DFT results

Compound  Space group  Case  observed  Theory  Calculated band gap [eV]
ZrSn2S6  #12  biaxially strained by -0.75% in the (001) plane  -  HSE06@PBE  1.66
SiO2  I41/amd  -  SiO2 (amorphous, fused silica): band gap = 9.0 eV (298 K)  B3LYP  8.15
Sr3Zr2O7  #139  -  -  DFT-PBE  3.22
ZnTe  -  biaxially strained by +2.4% in the (001) plane  unstrained ZnTe (F-43m): band gap = 2.26 eV (298 K)  hybrid DFT (HSE06)  1.50
WVSe4  #187  -2.25% strain along the [1-100] axis, no transverse cell relaxation  -  vdW-DF-cx  0.00
WSe3  P4/ncc  -1.5% biaxial strain in the (001) plane  -  optB88-vdW  0.43
cubic CaTiO3  -  -  CaTiO3 (orthorhombic, Pnma): band gap = 3.6 eV  GW (G0W0 from PBE)  3.32
KEuNi2As2  #164  -  -  DFT-PBEsol  0.00
rock-salt SrSe  Fm-3m  +3% biaxial strain in the (001) plane  unstrained SrSe (NaCl structure, Fm-3m): band gap = 3.81 eV (2 K, indirect, X-Gamma)  GW (G0W0 from PBE)  3.54
K2AuGaH6  Fm-3m  at 3 GPa  -  DFT-PBE  0.00
ordered MoSe1.25Te0.75  #6  -  -  HSEsol  1.17
ordered Sn0.75Si0.25C  #215  biaxially strained by -1.6% in the (001) plane  -  PBE+D3  1.72
rock-salt LiCl  -  -  band gap = 9.4 eV (NaCl structure)  PBE0@PBE  8.66
Nb2Ti6Si7Ge  Pmmm  +0.75% shear strain between [100] and [010]  -  DFT (r2SCAN)  0.00
ordered PbZr0.5Ti0.5O3  #99  -  -  hybrid DFT (HSE06)  2.96
Cs4HfSnCl12  #166  -  -  HSE06@PBE  4.35
AlB5N6  #38  under 4 GPa  -  GFN1-xTB (tight binding)  1.38
ZrSiC2  #8  under 1.5 GPa  -  HSE06@PBE  0.90
ScIn2GaO6  #146  -  -  GW (G0W0 from PBE)  3.86
BaSnO3  #74  [001] axis strained uniaxially by +1.6%  unstrained BaSnO3 (perovskite, Pm-3m): band gap = 3.1 eV  HSE06@PBE  2.40
chalcopyrite AgGaSe2  -  -  band gap = 1.7 eV (optical absorption edge)  DFT (LDA)  0.16
CuNi2O3  C2/m  -  -  DFT (LDA)  0.00
MgSn3O4  #99  under 8 GPa  -  HSE06@PBE  0.47
GaAl7N8  Pm  -  -  HSE06@PBE  5.20